Computed values

Within PET-MAD-S 1.6 (machine-learned potential), AsAuO4 (I-4) (remark: without LO-TO splitting) is found to have an ω_max(Γ) of 814 cm⁻¹. NiAs-type BaO (P63/mmc) (-2% (10-10) biaxial strain) was studied in GGA-PBEsol (remark: without LO-TO splitting), where its ω_max(Γ) equals 440 cm⁻¹. In the lab, unstrained BaO (Fm-3m) shows a highest zone-centre phonon of 146 cm⁻¹ (infrared TO mode). Within r²SCAN, AlB2-type B2Ti (uniaxial strain ε = -1.5% along [11-20]) (remark: without LO-TO splitting) is found to have an ω_max(Γ) of 940 cm⁻¹. Cd4PbS4Se (R3m) (in the Cd4HgS4Se lattice) was studied in PET-OMat-S (machine-learned potential) (remark: without LO-TO splitting), where its ω_max(Γ) equals 304 cm⁻¹. defect chalcopyrite CdGa2Te4 was studied in r²SCAN (remark: without LO-TO splitting), where its ω_max(Γ) equals 212 cm⁻¹. As measured, it has a highest zone-centre phonon of 234 cm⁻¹ (Raman scattering). AgMnO2 (C2/m) (+1% (100) biaxial strain) was studied in HSE (remark: not the ground state; without LO-TO splitting), where its ω_max(Γ) equals 664 cm⁻¹. CoGaHfOs (F-43m) (in the HfFeCoGa lattice) was studied in HSE (remark: without LO-TO splitting), where its ω_max(Γ) equals 261 cm⁻¹. AlInScZr (I4/mmm) was studied in GGA-PBEsol (remark: without LO-TO splitting), where its ω_max(Γ) equals 300 cm⁻¹. S3Sc2 (Fddd) was studied in GGA-PBEsol (remark: without LO-TO splitting), where its ω_max(Γ) equals 369 cm⁻¹. Within GGA-PBEsol, PdSn2 (I4/mcm) (remark: without LO-TO splitting) is found to have an ω_max(Γ) of 182 cm⁻¹. N2ScZr (P4/mmm) (uniaxial strain ε = -1% along [110]) was studied in HISS (remark: without LO-TO splitting), where its ω_max(Γ) equals 563 cm⁻¹. LiIrTe2 (R-3m) was studied in GGA-PBEsol (remark: without LO-TO splitting), where its ω_max(Γ) equals 193 cm⁻¹. Within GGA-PBEsol, RbLi2SbBr6 (R-3) (+1.6% biaxial strain in the (0001) plane) (remark: without LO-TO splitting) is found to have an ω_max(Γ) of 259 cm⁻¹. Within GGA-PBEsol, CuInS4Si (I-4) (-0.5% (001) biaxial strain) (remark: without LO-TO splitting) is found to have an ω_max(Γ) of 515 cm⁻¹. Within GGA-PBEsol, Al4AsB2P5 (P3m1) (+0.75% (0001) biaxial strain) (remark: without LO-TO splitting) is found to have an ω_max(Γ) of 705 cm⁻¹. BrLaO4Sb2 (P4/mmm) was studied in MACE-MPA-0 (machine-learned potential) (remark: without LO-TO splitting), where its ω_max(Γ) equals 505 cm⁻¹.